First-principles data

With r²SCAN, we obtain for ReMo3S4Se4 (P3m1) (at a pressure of 4 GPa) a density of states within about 0.4 eV of the Fermi level of 0.227 states/eV per atom, a spin polarisation near the Fermi level of 4.02 % and a largest spin moment on one atom of 0.102 μB.
Calculations on alpha-MoSi2 (I4/mmm) (-0.75% (110) biaxial strain) with MACE-MPA-0 (machine-learned potential) yield a volume of 13.4 Å³ per atom. In the lab, unstrained MoSi2 (I4/mmm) shows a volume of 13.42 Å³/atom (diffraction).
Calculations on ordered In1.5Al0.5O3 (R3) with GGA-PBE yield a formation energy of -1.88 eV per atom.
Calculations on GeSi2 (P-3m1) (+1% (0001) biaxial strain) with SevenNet-0 (machine-learned potential) yield a volume of 21.6 Å³ per atom.
Calculations on a sheet of NiTa2O5 with r²SCAN yield a formation energy of -2.34 eV per atom.
Calculations on Ga3AsSb2 (I-4m2) with LDA yield a volume of 25.8 Å³ per atom.
With PBEsol+SOC, we obtain for a sheet of W2SSe3 (remark: doubtful) an electron affinity of 3.94 eV.
Calculations on NbTaLi2O6 (R3) (ε_[0001] = +1.2%, uniaxial) with mBJ yield a calculated smallest direct gap of 4.405 eV.
Calculations on InAl3As4 (Pm) (on the lattice of GaAl3As4) with mBJ yield a calculated band gap of 1.87 eV.
With r²SCAN, we obtain for ordered W0.25Mo0.75 (Cmmm) (uniaxial ε_[010] = -4.5%, ε_⊥ = 0) a density of states within about 0.2 eV of the Fermi level of 0.551 states/eV per atom, a mean Fermi velocity of 7.812 10⁵ m/s and a uniaxial stress, positive in tension of -22.30 GPa.
With WC, we obtain for GaInPSb (Pmm2) (remark: doubtful: it includes the strain energy of another functional's geometry) a formation energy of -0.13 eV per atom.
With MS2, we obtain for AlN (F-43m) a volume of 10.5 Å³ per atom. Measurements on AlN (P63mc) find a volume of 10.43 Å³/atom (diffraction).
With r²SCAN, we obtain for a sheet of ordered Hf0.5Zr0.5Se2 (uniaxially strained by +3% along a shortest lattice vector) a hole mass (harmonic mean over directions) of 0.185 m_e.
Calculations on NbWAl (Imm2) (at a pressure of 16 GPa) with GGA-PBE yield a density of states within about 0.2 eV of the Fermi level of 0.390 states/eV per atom and a mean Fermi velocity of 4.934 10⁵ m/s.
Calculations on InRhK (F-43m) with SevenNet-0 (machine-learned potential) yield a longitudinal speed of sound in a polycrystal of 3.494 km/s, a transverse speed of sound in a polycrystal of 1.828 km/s and an elastic Debye temperature of 204.2 K.
With PET-OMat-S (machine-learned potential), we obtain for a sheet of Ga4SeS3 (+0.8% uniaxial strain in its plane, at right angles to a shortest lattice vector) an energy relative to the unstrained cell of 0.384 meV/atom and a uniaxial stress, positive in tension of 0.520 N/m.
With GGA-PBE, we obtain for NiPtSi (F-43m) (remark: without LO-TO splitting) a highest zone-center phonon of 265 cm⁻¹.
With PET-OMat-S (machine-learned potential), we obtain for Li2HfMoO6 (R3) a volume of 10.9 Å³ per atom.
Calculations on RbO4I (F-43m) with PBE0 yield a calculated band gap of 4.69 eV.
With PET-OMAD-S (machine-learned potential), we obtain for InCdScC2 (P-4m2) (remark: without LO-TO splitting) a highest zone-center phonon of 476 cm⁻¹.
Calculations on Al2AgCo (P4/mmm) with GGA-PBEsol yield an elastic constant C12 of 84.53 GPa, an elastic constant C13 of 116.0 GPa, an elastic constant C33 of 151.2 GPa, an elastic constant C44 of 76.38 GPa, a largest spin moment on one atom of 0.524 μB and a Drude plasma energy (mean over directions) of 5.883 eV.
With LDA, we obtain for PbZrS4 (P3m1) (remark: doubtful: the gap is so narrow that the bands may be inverted) an electron effective mass of 0.59 electron masses.
Calculations on rhombohedral MoS2 (ε_[11-20] = +2.4%, uniaxial) with HSE06 yield a calculated band gap of 1.25 eV.
With PBE+D3(BJ), we obtain for K2BaS2 (P-3m1) a formation energy of -1.59 eV per atom.
Calculations on NbScN2Cl2 (P-6m2) with RPBE+SOC yield a calculated band gap of 0.00 eV.
With revTPSS, we obtain for Ru4TaTi (F-43m) a density of states within about 0.2 eV of the Fermi level of 1.266 states/eV per atom.
Calculations on W4SSe7 (Pm) (+0.5% biaxial strain in the (001) plane) with PET-OMAD-S+D3(BJ) (machine-learned potential) yield a volume of 18.7 Å³ per atom.
With r²SCAN, we obtain for PdLi2H4 (I4/mmm) a volume of 9.4 Å³ per atom.
With GGA-PBE, we obtain for SrCo3Ni6As5 (P63/mmc) a lattice constant a of 6.794 Å and a lattice constant c of 10.91 Å.
Calculations on W2Ta (Fmmm) (-0.75% (001) biaxial strain) with SevenNet-0 (machine-learned potential) (remark: without LO-TO splitting) yield a highest zone-center phonon of 159 cm⁻¹.
Calculations on Sr4PdO6 (R-3c) with GGA-PBE yield a density of 5.484 g/cm³, a mean distance to the nearest neighbour of 2.261 Å, a lattice constant a of 9.830 Å, a lattice constant c of 12.00 Å and a mean distance from the Sr site to its first shell of neighbours of 2.635 Å.
Calculations on ZnSiPSb (Pmm2) with GGA-PBEsol (remark: doubtful) yield a density of states within about 0.2 eV of the Fermi level of 0.157 states/eV per atom.